HfTiO$_4$ (I4$_1$md) was studied in hybrid DFT (HSE06), where its formation energy from the elements equals -3.4 eV per atom. Measurements on HfTiO4 (orthorhombic alpha-PbO2 type, disordered, Pbcn) find a formation enthalpy of -2034 kJ/mol, or -3.513 eV/atom (powder, 298 K, oxide-melt solution calorimetry with tabulated oxide enthalpies). Within hybrid DFT (HSE06), HfPt2Cu (P4/mmm) is found to have a formation energy from the elements of -0.8 eV per atom. Mo2SiGe (Cmmm) was studied in PET-OMat-S (machine-learned potential), where its formation energy from the elements equals 0.1 eV per atom. V$_3$Ge$_2$Sn (Imm2) was studied in PET-OMat-S (machine-learned potential) (remark: doubtful: it relaxed to a cell whose proportions differ from the given one's by over 8%), where its formation energy from the elements equals 0.2 eV per atom. CdCrF$_6$ (R$\bar{3}$) was studied in DFT (r2SCAN), where its formation energy from the elements equals -2.7 eV per atom. Within hybrid DFT (HSE06), Zn3SSe2 (P3m1) is found to have a formation energy from the elements of -0.9 eV per atom. orthorhombic MnNb2Pt4V (Cmmm, #65) was studied in SevenNet-l3i5 (machine-learned potential), where its formation energy from the elements equals -0.5 eV per atom. CuNiCo$_4$ (F$\bar{4}$3m) was studied in DFT-PBEsol, where its formation energy from the elements equals 0.3 eV per atom. Sb$_4$S$_2$TeSe$_3$ (Pm) was studied in r²SCAN+D3(BJ), where its formation energy from the elements equals -0.3 eV per atom. Within optB88-vdW, HfZr$_3$Ge$_2$N$_2$ (P3m1) (remark: doubtful: it includes the strain energy of another functional's geometry) is found to have a formation energy from the elements of -1.3 eV per atom. Within MS1, La2HfZrN2O4 (C2) (remark: doubtful: it includes the strain energy of another functional's geometry) is found to have a formation energy from the elements of -2.9 eV per atom. Within DFT-PBEsol, GdGeO (C2/m) is found to have a formation energy from the elements of -2.3 eV per atom.